{"formula": "α-In2CdSe4", "xc": "DFT-PBEsol", "remark": "without LO-TO splitting", "highest-frequency Γ mode without LO–TO splitting [cm⁻¹]": 210}
{"formula": "Ga5PSb4", "sg": "R3m", "xc": "PET-OMat-S (machine-learned potential)", "remark": "without LO-TO splitting", "highest-frequency Γ mode without LO–TO splitting [cm⁻¹]": 325}
{"formula": "B2NP", "sg": "Cmm2", "xc": "PET-OMAD-S+D3(BJ) (machine-learned potential)", "remark": "without LO-TO splitting", "highest-frequency Γ mode without LO–TO splitting [cm⁻¹]": 1216}
{"formula": "BN", "sg": "P-6m2", "observed": "BN (hexagonal, AA' stacking, P63/mmc): highest zone-centre phonon 1367 cm⁻¹ (infrared spectroscopy)", "xc": "r2SCAN+rVV10", "remark": "without LO-TO splitting", "highest-frequency Γ mode without LO–TO splitting [cm⁻¹]": 1367}
{"formula": "zinc-blende HgTe", "case": "pressure: 1 GPa", "observed": "HgTe (zinc blende, F-43m): highest zone-centre phonon 116 cm⁻¹ (film, 1.5 K, resonant Raman scattering)", "xc": "PET-OMat-S (machine-learned potential)", "remark": "without LO-TO splitting", "highest-frequency Γ mode without LO–TO splitting [cm⁻¹]": 106}
{"formula": "SnS2", "case": "atomically thin sheet, biaxial strain ε∥ = +3%", "xc": "DFT (LDA)", "remark": "without LO-TO splitting", "highest-frequency Γ mode without LO–TO splitting [cm⁻¹]": 339}
{"formula": "hawleyite (CdS)", "case": "+3% uniaxial strain parallel to [001]", "observed": "CdS (F-43m): highest zone-centre phonon 246 cm⁻¹ (film, 4.1 nm, 100 K, in situ resonant Raman)", "xc": "DFT-PBEsol", "remark": "without LO-TO splitting", "highest-frequency Γ mode without LO–TO splitting [cm⁻¹]": 238}
{"formula": "Cr4ZnCoO8", "sg": "F-43m", "xc": "rigid-ion Morse (force field)", "remark": "without LO-TO splitting", "highest-frequency Γ mode without LO–TO splitting [cm⁻¹]": 836}